Computed values

| Compound | Space group | System | Functional | Result | lab value |
|---|---|---|---|---|---|
| HfSr2GeO6 | I4/m, #87 | - | PBE0 | calculated least direct gap 7.24 eV; density 7.07 g/cm³ | - |
| SrCu2O3 | Cmmm | - | HSE06 | calculated least direct gap 3.50 eV; density 5.46 g/cm³ | - |
| AuPSe | R-3 | - | HSE06 | calculated least direct gap 1.82 eV | - |
| BaLi2GeSe4 | I-42m, #121 | - | HSEsol | calculated least direct gap 2.19 eV; density 4.49 g/cm³; energy above competing phases -30 meV/atom | band gap 2.4 eV (tetragonal), density 4.431 g/cm³ (tetragonal, calculated from X-ray cell) |
| NbEuO4 | P2/c, #13 | - | r2SCAN | calculated least direct gap 0.81 eV | NbEuO4 (C2/c): optical gap 4.73 eV (from a fit that allows for excitons, at an unstated temperature, by diffuse reflectance, on a powder) |
| Sr2ZrCl8 | P-1 | - | r²SCAN+rVV10 | calculated least direct gap 3.63 eV | - |
| RhNa3Te6 | R-3c, #167 | - | HSE06 | calculated least direct gap 0.89 eV | - |
| Pb2ThTe4 | I-42d | no spin | r²SCAN+rVV10 | calculated least direct gap 1.33 eV | - |
| Bi2RbF7 | C2, #5 | - | HSE06 | calculated least direct gap 6.60 eV; density 5.61 g/cm³ | - |
| CoMgTe2 | I-42d, #122 | - | r²SCAN+rVV10 | calculated least direct gap 1.28 eV | - |
| MgBi2S4 | R-3m, #166 | - | HSE06+D3 | calculated least direct gap 1.63 eV; density 6.00 g/cm³ | - |
| YbClF | P4/nmm, #129 | - | PBE0 | calculated least direct gap 4.03 eV; calculated band gap with spin-orbit coupling 3.38 eV; density 7.01 g/cm³; energy above competing phases -29 meV/atom | - |
| Al2CaO4 | Cmcm, #63 | - | HSE06 | calculated least direct gap 6.27 eV | - |
| Lu5CsSe8 | C2/m, #12 | - | HSE06 | calculated least direct gap 2.19 eV | - |
| Tl3NaTe4 | I422, #97 | - | HSE06 | calculated least direct gap 1.04 eV; density 7.17 g/cm³ | - |
| OsRuP8 | P21, #4 | - | HSE06 | calculated least direct gap 2.13 eV | - |